Computed values

HgZnSSe [P3m1], +1.6% biaxial strain in the (0001) plane / GGA-PBEsol / out-of-plane strain normal to (0001) -1.175 %
Nb$_3$AlC$_2$ [P6$_3$/mmc] / PET-OMat-S (machine-learned potential) / volume 13.7 Å³ per atom
CuCdGaO$_3$ [P3m1], pressure: 12 GPa / GGA-PBEsol (remark: doubtful: the average over energy may be far from the value at the Fermi level itself, and can even change the other way) / D(E) averaged from about 0.2 eV below to about 0.2 eV above E$_F$ 0.601 states/eV per atom
ordered Si$_{0.5}$Ge$_{0.5}$ [P3m1], -1.5% biaxial strain parallel to (11$\bar{2}$0) / GGA-PBEsol / strain energy 5.851 meV/atom / average in-plane stress (σ$_{xx}$ + σ$_{yy}$)/2 (tensile > 0) -2.881 GPa
TiMo$_3$Al$_2$C$_2$ [P3m1], -1% [0001] uniaxial strain / GGA-PBEsol / volume 13.0 Å³ per atom
ordered Na$_{0.5}$Li$_{0.5}$S [P3m1] / PBEsol+D3(BJ) / E$_{form}$ -1.02 eV per atom
PbTiO$_2$S [Amm2] / GGA-PBE / volume 16.4 Å³ per atom
cadmium indium selenide [I$\bar{4}$2m] / GGA-PBE / unit-cell edge length a 5.876 Å / lattice constant c 12.12 Å / crystallographic density D$_x$ 5.222 g/cm³ / mean nearest-neighbour distance 2.645 Å / shortest In–X distance (X any atom) 2.638 Å [experimental value: CdIn2Se4 (P-42m): density = 5.54 g/cm³ (direct experimental density, not x-ray)]
Au2O3Br [R-3m] / SevenNet-0 (machine-learned potential) / E$_{form}$ 0.04 eV per atom
ZrCrN$_2$ [P$\bar{6}$m2], fixed ZrWN$_2$ cell / GGA-PBE (remark: doubtful) / mean nearest-neighbour distance 2.195 Å / mean Cr-site bond distance (CN = 6) 2.118 Å
CdMg$_2$O$_3$ [P3m1] / GGA-PBE / E$_{form}$ -2.02 eV per atom
silica [C2/c], -0.75% biaxial strain parallel to (001) / GGA-PBE (remark: doubtful) / hole eff. mass (directional harmonic avg.) 2.655 m₀
InGaO$_3$ [C2/m], pressure: 16 GPa / GGA-PBE / computed E$_g$ (direct) 1.891 eV [experimental value: InGaO3 (β-Ga2O3 type, C2/m) at ambient pressure: band gap = 3.3 eV (approximate)]
GaB3N2P2 [P-6m2] / r2SCAN+rVV10 / computed E$_g$ (direct) 0.845 eV
MnFePtPd [Pmmm] / MACE-MPA-0 (machine-learned potential) (remark: not the ground state) / softest optical mode frequency at q = 0 (negative if unstable) 105.9 cm-1
Ru$_3$Co$_2$Cu [Pm], -3% [010] uniaxial strain / GGA-PBE / D(E) averaged from about 0.2 eV below to about 0.2 eV above E$_F$ 1.277 states/eV per atom / spin polarization around the Fermi energy -21.32 % / max. atomic spin moment m$_s$ 1.361 Bohr magnetons / strain energy 10.79 meV/atom / uniaxial stress σ (positive in tension) -9.670 GPa
PtPb$_2$ [I4/mcm] / LDA / volume 22.7 Å³ per atom
Nb$_3$AsP$_2$ [Cm], Cm site ordering, fraction of unlike pairs = 25% / PET-MAD-S 1.6 (machine-learned potential) / softest optical mode frequency at q = 0 (negative if unstable) 118.3 cm-1
HfTiO4 [C2/m], +3% biaxial strain in the (010) plane / GGA-PBE / strain energy 21.74 meV/atom / average in-plane stress (σ$_{xx}$ + σ$_{yy}$)/2 (tensile > 0) 8.217 GPa
ordered Mg$_{0.75}$Zn$_{0.25}$O [Imm2], +2% [100] uniaxial strain, lateral dimensions fixed / GGA-PBE / softest optical mode frequency at q = 0 (negative if unstable) 166.2 cm-1 / mean high-frequency relative permittivity 3.374 / mean long-wavelength refractive index 1.837
FeCoNi$_2$B$_2$ [Fmm2] / revTPSS / D(E) averaged from about 0.2 eV below to about 0.2 eV above E$_F$ 0.841 states/eV per atom / spin polarization around the Fermi energy -38.49 % / max. atomic spin moment m$_s$ 2.071 Bohr magnetons
HfO2 [P42/nmc], -1.5% biaxial strain in the (110) plane / HSE06@PBE / computed E$_g$ (direct) 6.459 eV [experimental value: unstrained HfO2 (phase not stated): smallest direct gap = 5.9 eV]
TaO2 [Pa-3] / SevenNet-l3i5 (machine-learned potential) / volume 11.0 Å³ per atom [experimental value: TaO2 (I41/a): volume = 11.31 Å³/atom (diffraction)]
Pb$_2$ZnS$_3$ [P$\bar{3}$m1] / PET-MAD-S 1.6 (machine-learned potential) / E$_{form}$ -0.63 eV per atom
anatase-type zirconium dioxide / GGA-PBE / volume 14.7 Å³ per atom [experimental value: ZrO2 (P21/c): volume = 11.74 Å³/atom (diffraction)]
magnesium orthotitanate [Fd$\bar{3}$m], pressure: 10 GPa / GGA-PBEsol / unit-cell edge length a 8.226 Å / crystallographic density D$_x$ 3.830 g/cm³ / mean nearest-neighbour distance 1.879 Å [experimental value: Mg2TiO4 (Fd-3m) at ambient pressure: density = 3.52 g/cm³ (293 K); Mg2TiO4 (cubic spinel, Fd-3m) at ambient pressure: a = 8.45 Å (ceramic, as sintered, X-ray diffraction)]
ordered Hf$_{0.75}$Zr$_{0.25}$N [C2/m], -1% biaxial strain parallel to (010) / MACE-MPA-0 (machine-learned potential) / volume 11.7 Å³ per atom
LuCuNBr [P3m1], fixed LuCuNI cell / HSE06+D3(BJ) / computed energy band gap 2.98 eV
Pb$_3$Si$_5$ [Amm2] / r2SCAN+SOC / D(E) averaged from about 0.2 eV below to about 0.2 eV above E$_F$ 0.251 states/eV per atom
titanium dioxide [P3$_2$21] / GGA-PBE / softest optical mode frequency at q = 0 (negative if unstable) -26.77 cm-1
PtNi$_6$CuAl$_8$ [Pmmm], -1.5% [001] uniaxial strain / LDA / volume 11.9 Å³ per atom
Li$_2$BiNbS$_6$ [R$\bar{3}$] / GGA-PBEsol / crystallographic density D$_x$ 4.114 g/cm³ / mean nearest-neighbour distance 2.449 Å / unit-cell edge length a 6.297 Å / lattice constant c 17.92 Å / mean Bi-site bond distance (CN = 6) 2.689 Å